1. Pb2ZrTiO6 (space group P4mm), -3% biaxial strain in the (001) plane: mBJ computed minimum direct band gap 3.771 eV
2. Y2CdZrO6 (space group P21/c): HSE06@PBE computed minimum direct band gap 3.450 eV
3. B20 RuGe (space group P213): r²SCAN computed minimum direct band gap 0.296 eV [expt.: band gap = 0.15 eV (B20 cubic, ceramic, electrical resistivity)]
4. β-Si3N4, uniaxial [1-100] strain of -2.4%: HSE06@PBE computed minimum direct band gap 5.969 eV [expt.: unstrained Si3N4 (Fd-3m): band gap = 5.05 eV]
5. Sr2HfSnO6 (space group P4/m), +1% biaxial strain in the (001) plane: GGA-PBEsol computed minimum direct band gap 3.824 eV
6. WS2, 2D slab, +1% in-plane uniaxial strain perpendicular to the shortest lattice vector: GGA-PBEsol computed minimum direct band gap 1.887 eV
7. ZrSiC2 (space group P63mc): HSEsol computed minimum direct band gap 1.222 eV
8. MgZnO2 (space group P3m1): PBE0@PBE computed minimum direct band gap 4.329 eV [expt.: MgZnO2 (alloy, P63mc): band gap = 4.5 eV (film)]
9. Al3InGa2N6 (space group P3m1): optB88-vdW computed minimum direct band gap 1.164 eV
10. ZnSiN2 (space group R3m), -3% biaxial strain parallel to (0001): DFT-LDA computed minimum direct band gap 0.868 eV
11. PtSSe, sheet, +2.4% biaxial strain in its plane: GGA-PBEsol computed minimum direct band gap 1.456 eV
12. AlBNAs (space group P-6m2), constrained to the GaBNAs lattice: DFT-LDA computed minimum direct band gap 0.584 eV
13. Ca2ZrTiO6 (space group Fm-3m): HSE computed minimum direct band gap 3.996 eV
14. RbKTiCl6 (space group F-43m), uniaxial [001] strain of +1%, laterally clamped: r²SCAN computed minimum direct band gap 2.553 eV
15. Li2TaAsO6 (space group P4/m), constrained to the Li2TaNbO6 lattice: HSE computed minimum direct band gap 2.314 eV
16. SnSi4C5 (space group R3m), +1.2% biaxial strain in the (11-20) plane: GGA-PBEsol computed minimum direct band gap 2.296 eV